Simulation summary

We ran r2SCAN on Sr3Ga3N5 (C2/c, No. 15) and found that its shear modulus is 44 GPa and its Young's modulus is 114 GPa.
When Na4IrO5 (I4, No. 79) is calculated with r2SCAN, the formation energy is -1.4 eV per atom.
When Gd2ZrO5 (Cmcm) (temperature: 300) is calculated with HSE06 (remark: without scattering by spins), the lattice thermal conductivity in its best direction at 300 K by the Boltzmann equation in HSE06 is 11.35 W/(m K), the mean lattice thermal conductivity with one isotope of each element at 300 K by the Boltzmann equation in HSE06 is 9.52 W/(m K), the lattice thermal conductivity along a at 300 K by the Boltzmann equation in HSE06 is 9.99 W/(m K), the lattice thermal conductivity along b at 300 K by the Boltzmann equation in HSE06 is 7.04 W/(m K) and the lattice thermal conductivity along c at 300 K by the Boltzmann equation in HSE06 is 11.35 W/(m K).
We ran r2SCAN+rVV10 on Zr3ZnN (Cmcm, No. 63) and found that its net magnetic moment is 0.0 μB per atom.
When Cu2MgSiSeS3 (Cm) is calculated with r2SCAN, the theoretical band gap is 1.9 eV.
When the SnSe3 (001) surface (P21/m, No. 11) is calculated with r2SCAN+rVV10, the surface energy is 0.2 J/m².
We ran r2SCAN on the VFe3Si2 (10-13) surface (P-3m1, No. 164) and found that its surface energy is 2.3 J/m².
We ran r2SCAN+U on Ba4CeMn3O12 (R-3m, No. 166) and found that its density is 6.19 g/cm³ and its energy above competing phases is -9 meV/atom.
We ran r2SCAN on Mg2HgSe3 (Cmc21, No. 36) and found that its formation energy is -1.1 eV per atom.
We ran perturbation theory (r2SCAN) on As2Te2Se (R-3m, No. 166) and found that its electronic permittivity, as AMSET was given it is 32.9.
We ran r2SCAN on KZn2(BO3)F2 (R32) and found that its density is 3.81 g/cm³, its energy above competing phases is 62 meV/atom and its cohesive energy is 4.59 eV/atom.
When the MnPd2 (001) surface (Pnma, No. 62) is calculated with r2SCAN, the surface energy is 1.8 J/m².
We ran r2SCAN+rVV10 on Ga5As3Te2Se (Pmm2, No. 25) and found that its volume is 25 Å³ per atom.
We ran r2SCANh on ZnIn2SnO6 (R3) and found that its volume is 12 Å³ per atom.
When the CaMnSb2 (001) surface (P4/nmm, No. 129) is calculated with r2SCAN, the surface energy is 0.8 J/m².
We ran r2SCAN on the WNi2 (110) surface (Immm, No. 71) (no spin) and found that its work function is 5.1 eV.
When the MgZrO3 (10-14) surface (R-3, No. 148) is calculated with r2SCAN, the surface energy is 1.1 J/m².
When sulvanite Cu3NbSe4 (temperature: 300) is calculated with HSE06, the lattice thermal conductivity along c at 300 K by the Boltzmann equation in HSE06 is 4.51 W/(m K).
When Mn4C (Pm-3m) is calculated with r2SCAN+DMFT at 600 K with a fixed double counting, paramagnetic, with an assumed rate for phonons, the resistivity at 600 K by DMFT is 203 μΩ cm and the paramagnet's Seebeck coefficient at 600 K by DMFT is -1 μV/K.
When the (10-14) surface of SrGa2P2 (R-3m) is calculated with r2SCAN+rVV10, the surface energy is 0.7 J/m².
When LiGaGe (P63mc, No. 186) is calculated with r2SCAN+rVV10, the formation energy is -0.3 eV per atom.
When the ScFe6Ge6 (0001) surface (P6/mmm, No. 191) is calculated with r2SCAN, the work function is 5.1 eV.
We ran r2SCAN on a (100)-oriented surface of BaBiO(BO3) (Pnma, No. 62) and found that its surface energy is 0.4 J/m².
When BaAuZn2Ge (I4mm) is calculated with r2SCAN, the shear modulus is 31 GPa and the Young's modulus is 79 GPa.
When Fe3Pt4Ag (P4/mmm) is calculated with r2SCAN, the volume is 14 Å³ per atom.
We ran r2SCAN+U, with HSE06's ε∞ on NiAs2O4 (P42/mbc, No. 135) and found that its highest vibration at Γ, with the longitudinal shift is 826 cm⁻¹.
We ran r2SCAN on A15 Nb3Ge (Pm-3n, No. 223) and found that its volume is 17 Å³ per atom. When it is measured, the volume is 17.25 Å³/atom (diffraction).
When Cu2MgSiS4 (Pmn21, No. 31) is calculated with r2SCAN, the formation energy is -0.8 eV per atom.
We ran HSE06, intrinsic part, bands filled at 300 K on Si2Te (Cmcm, No. 63) and found that its spin Hall conductivity in HSE06 is -2 ħ/e S/cm and its spin Hall conductivity in HSE06 with the spin along its own flow is 2 ħ/e S/cm.
When Ag2Au3Zn3 (Immm, No. 71) is calculated with r2SCAN, with independent particles, the film's extinction coefficient k at 193 nm is 1.35 and the film's refractive index n at 193 nm is 1.25.
We ran Boltzmann equation in r2SCAN+rVV10, with Zn's mass set to 12 on orthorhombic ZnSiN2 (temperature: 300, grain: 20, mass of: Zn, mass: 12.0) and found that its share of the lattice thermal conductivity that is tunnelling between modes at 300 K by the Boltzmann equation in r2SCAN, with one element's mass changed is 0.22 %, its share of the heat-carrying phonons' scattering that is by four-phonon collisions at 300 K by the Boltzmann equation in r2SCAN, with one element's mass changed is 2.6 %, its free path beyond which half of the heat is carried at 300 K by the Boltzmann equation in r2SCAN, with one element's mass changed is 287.9 nm, its lattice thermal conductivity along a at 300 K by the Boltzmann equation in r2SCAN, with one element's mass changed is 124.85 W/(m K), its lattice thermal conductivity along b at 300 K by the Boltzmann equation in r2SCAN, with one element's mass changed is 126.54 W/(m K) and its lattice thermal conductivity along c at 300 K by the Boltzmann equation in r2SCAN, with one element's mass changed is 142.59 W/(m K).
When Nb5Ge4 (Pnma, No. 62) is calculated with PBEsol, the volume is 16 Å³ per atom.